WC predicts that monoclinic PbSnCaSrTe4 (P2/m, no. 10) (+2% [010] uniaxial strain) has a computed band-gap energy of 1.16 eV. In experiments on InGaS3 (P61) at ambient pressure, the band gap is 2.73 eV (imaging spectroscopic ellipsometry). M08-SO predicts that InGaS3 (P61) (at 3 GPa) has a computed band-gap energy of 5.26 eV. r²SCAN-L gives cubic VBaO3 (Pm-3m, no. 221) a computed band-gap energy of 0.00 eV. vdW-DF3-opt2 gives tetragonal Cu2CaAs2 (P4/nmm, no. 129) a computed band-gap energy of 0.00 eV. GFN1-xTB (tight binding) gives W3S2Se4 (P3m1) (remark: doubtful: it relaxed to a cell whose proportions differ from the given one's by over 8%) a computed band-gap energy of 1.01 eV. In the lab, unstrained Li3N (hexagonal alpha-Li3N, P6/mmm) shows a band gap of 2.18 eV (single crystal, optical measurement). RS-DDH predicts that beta-lithium nitride (P6_3/mmc, no. 194) (shear strain of +4.5% between the [11-20] and [1-100] directions) has a computed band-gap energy of 2.54 eV. r²SCAN gives hexagonal FeTa6Sb2 (P-62m, no. 189) a computed band-gap energy of 0.00 eV. HSEsol predicts that BaCaCuZn4Ge3 (P-4m2) has a computed band-gap energy of 0.00 eV. rev-vdW-DF2 gives orthorhombic selenium trioxide (Cmcm, no. 63) (under an applied pressure of 2 GPa) a computed band-gap energy of 1.60 eV. sX-LDA predicts that monoclinic RuBaN3 (C2/m, no. 12) has a computed band-gap energy of 0.30 eV. Experiment gives Al (Fm-3m) a band gap of 0 eV (a metal, no gap). GGA-PBEsol gives Al (Pa-3) a computed band-gap energy of 0.00 eV. HSE06 predicts that rhombohedral ordered Cd0.75Hg0.25S (R-3m, no. 166) has a computed band-gap energy of 0.50 eV.